First-principles data

Calculations on ordered Ge<sub>0.2</sub>Si<sub>0.8</sub>C (R3m) with PET-OMat-S (machine-learned potential) yield an E<sub>form</sub> of -0.1 eV/atom.
With DFT (PBEsol), we obtain for Co<sub>2</sub>FeMn (P4mm) (+1% uniaxial deformation along [100]) (remark: doubtful) a lattice parameter c of 6.931 Å, a density of 9.190 g/cm^3, an average nearest-neighbour interatomic distance of 2.432 Å, a shortest bond length from Co to its first coordination sphere of 2.432 Å, a maximum first-shell bond length around cobalt of 2.468 Å and an average lateral strain of -0.089 %.
Calculations on ZnHgCdS<sub>3</sub> (P3m1) (+2% (0001) biaxial strain) with PET-MAD-S 1.6 (machine-learned potential) yield a cell volume per atom of 24 A^3/atom.
With PBE+D3, we obtain for GaAuCl<sub>4</sub> (C2/m) (at 3 GPa) a cell volume per atom of 22 A^3/atom.
With PW91, we obtain for ordered Si<sub>0.5</sub>Ge<sub>0.5</sub>O<sub>2</sub> (P2<sub>1</sub>) (-1.5% (001) biaxial strain) a calculated energy gap of 4.2 eV.
With DFT (LDA), we obtain for ordered Sr<sub>0.5</sub>Ca<sub>0.5</sub>O (R-3m) (-2.4% uniaxial deformation along [0001]) a cell volume per atom of 15 A^3/atom.
With CHGNet 0.3.0 (machine-learned potential), we obtain for ordered ZnSe<sub>0.5</sub>Te<sub>0.5</sub> (R3m) (+2% uniaxial deformation along [0001]) a strain-induced change in total energy of 1.004 meV atom⁻¹ and a uniaxial stress (+ tensile, − compressive) of 0.626 GPa.
With DFT (r2SCAN), we obtain for MnSrSb<sub>2</sub> (I-4m2) (at 8 GPa) a magnetic moment of 0.0 μB per atom.
In experiments on Zn2MgO3 (alloy, P63mc), the band gap is 3.99 eV (film, optical transmission). Calculations on Zn<sub>2</sub>MgO<sub>3</sub> (P3m1) with DFT (PBEsol) yield a calculated energy gap of 1.2 eV.
Calculations on natroxalate (NaCO2) with DFT (LDA) yield a calculated minimum direct band gap of 3.355 eV.
With DFT (PBEsol), we obtain for WHfO<sub>5</sub> (Pm) (+3% (100) biaxial strain) a strain-induced change in total energy of 15.06 meV atom⁻¹ and an average in-plane stress (σ<sub>xx</sub> + σ<sub>yy</sub>)/2 (tensile > 0) of 5.923 GPa.
With DFT (PBEsol), we obtain for NbTaTiO<sub>6</sub> (C2/m) a cell length a of 8.924 Å, a cell length b of 6.877 Å, a lattice parameter c of 7.285 Å, a density of 6.829 g/cm^3, an average nearest-neighbour interatomic distance of 1.966 Å and a conventional unit cell angle β of 114.7 deg.